crystal & space group & case & observed & functional & calculated band gap [eV] \\
\hline
CdGa2SnO6 & P-3m1 & - & - & HSE06 & 0.66 \\
BiTaO4 & I41/amd & - & BiTaO4 (phase not stated): band gap = 2.7 eV & PBEsol & 2.75 \\
ordered PtS0.5Se1.5 & P3m1 & under uniaxial strain of +1.2% in the [11-20] direction & - & PBE & 0.00 \\
WPtS4 & P2/m & - & - & vdW-DF-cx & 0.00 \\
zinc-blende AlAs & F-43m & - & band gap = 2.1 eV (zinc blende, photoresponse of surface barrier contact) & GW (G0W0 from LDA) & 1.90 \\
HgZn2S3 & P3m1 & - & - & PBEsol & 0.37 \\
hexagonal ZnSe & - & under biaxial strain of -1% in the (0001) plane & unstrained ZnSe (wurtzite, P63mc): band gap = 2.8 eV (0 K, direct) & PBE & 1.20 \\
AlInN2 & R-3m & +2.25% uniaxial strain along [0001], other dimensions held & Al0.5In0.5N (alloy, wurtzite, P63mc): optical gap = 2.56 eV (film, sputtered on sapphire, degenerate n-type 10^20-10^21 cm-3, Burstein-Moss shifted) & GW (G0W0 from PBEsol) & 2.82 \\
ZrGeSi2O8 & C2/m & - & - & HSE06@PBE & 5.16 \\
Sn2Pb3Si3 & R3m & biaxially strained by +2% in the (0001) plane, cell otherwise fixed & - & PBE & 0.00 \\
W3MoO12 & I4mm & +1.6% uniaxial strain along [001], other dimensions held & - & HSE06@PBE & 1.98 \\
ordered Ba0.5Ca0.5SnO3 & P4/mmm & - & - & HSE06@PBE & 3.04 \\
ordered Ta0.5Nb0.5N & Imm2 & - & - & PBE & 0.36 \\
TaIrO4 & Cmmm & - & - & LDA & 0.00 \\
Janus SnSSe & - & - & SnSSe (alloy, P-3m1): band gap = 1.59 eV (nanostructure, diffuse reflectance) & PBE0 & 2.08 \\
AlTaO4 & Cmc21 & fixed ScTaO4 cell & - & mBJ & 4.64 \\
InGaAlSb3 & P3m1 & - & - & PBE0 & 1.27 \\
NaFeO2 & C2/m & under biaxial strain of +2% in the (001) plane & - & r2SCAN & 0.84 \\
Sc2LaAlO6 & R3 & - & - & HSE03 & 5.57 \\
SnGe2Te3 & P4/mmm & - & - & revPBE & 0.00 \\
ZnO & P42/mnm & - & ZnO (P63mc): band gap = 3.37 eV (powder, 10 K, photoluminescence) & r2SCAN+rVV10 & 1.15 \\
CdScS2Cl & P2/m & - & - & WC & 0.84 \\
ordered GeS0.5Se0.25Te0.25 & Pm & biaxially strained by +2% in the (001) plane, cell otherwise fixed & - & HSE06@PBE & 1.27 \\
YSc3InN5 & R3m & +2.25% shear, axes [1-100] and [0001] & - & AM05 & 0.41 \\